Simulation summary

formula; symmetry; system; observed; method; remark; result
hexagonal SnNi3; P63/mmc; Au at the Sn position (Au_{Sn}), 1 out of 6; -; DFT (LDA); -; near-Fermi-level density of states (DOS, window half-width ≈ 0.4 eV) 1.191 states/eV per atom
Zr3Ta4C7; Cm; Hf substituting for Zr (site 2 of 3), 1 in 9; -; DFT (PBEsol); -; near-Fermi-level density of states (DOS, window half-width ≈ 0.4 eV) 0.272 states/eV per atom
tetragonal Nb5Te4; I4/m; -; a = 10.231, c = 3.719 Å (diffraction); DFT (r2SCAN); -; "unit-cell parameter a 10.37 angstrom; cell length c 3.721 angstrom"
tetragonal WMoSr2O8; I-4m2; -; -; DFT (r2SCAN); -; ΔE_mix vs. I41/amd SrWO4 and I41/amd SrMoO4 0.053 meV atom⁻¹
Ba2IrAgC; P4/mmm; -; -; SOGGA; -; near-Fermi-level density of states (DOS, window half-width ≈ 0.4 eV) 0.455 states/eV per atom
Ag2WSe4; -; V substituting for W in a sheet, 1 in 4; -; hybrid DFT (HSE06); -; "theoretical largest gap near E_F 1.345 eV; maximum atom-resolved spin moment 0.124 Bohr magnetons"
rhombohedral Rh4As4TeSe3; R3; -; -; DFT (PBEsol); doubtful; "⟨ε_∞⟩ 22.48; static refractive index n(0) averaged over directions 4.742"
MgY2HfO6; R3; -; -; GW (G₀W₀@r²SCAN); -; "theoretical largest gap near E_F 6.571 eV; theoretical highest occupied to lowest unoccupied eigenvalue gap 6.571 eV"